Zn$_{4}$O$_{3}$S (I$\bar{4}$2m) (uniaxial strain ∥ [110]: +1.6%) was studied in B3LYP, where its computed electronic band gap equals 2.61 eV.

Al$_{3}$PAs$_{2}$ (P$\bar{3}$m1) was studied in GFN1-xTB (tight binding) (remark: without LO-TO splitting), where its highest Γ-point phonon frequency equals 279 cm⁻¹.

TiSnPtSe$_{6}$ (P3m1) (uniaxial strain ∥ [1$\bar{1}$00]: +2%) was studied in r2SCAN+D3(BJ), where its mean strain normal to the load axis equals -0.674 %.

Within r2SCAN-L, W$_{4}$NbMo$_{5}$ (P4/mmm) (using the Ta$_{4}$NbMo$_{5}$ cell parameters) (remark: doubtful) is found to have a DOS within ~0.2 eV of E$_{F}$ of 0.599 states/eV per atom.

Within GLLB-SC, CHBr$_{3}$ (P6$_{3}$) (external pressure of 8 GPa) (remark: doubtful) is found to have a direction-averaged hole mass m$_{h}$ (harmonic mean) of 0.834 m0.

triiodoborane (P6$_{3}$/m) was studied in r2SCAN+D3(BJ) (remark: doubtful: two programs disagree under rev-vdW-DF2), where its volume equals 39.0 Å³/atom. As measured, BI3 (P63/m) has a volume of 38.96 Å³/atom (diffraction).

vacancy-ordered double perovskite cesium hexaiodotellurate(IV) was studied in DFT-r2SCAN, where its volume equals 46.8 Å³/atom.

Within DFT-r2SCAN, FeCu$_{3}$C$_{6}$N$_{6}$ (P$\bar{3}$1m) ((11$\bar{2}$0) biaxial strain, ε = -1.5%) is found to have an average in-plane normal stress (+ tensile, − compressive) of -0.281 GPa.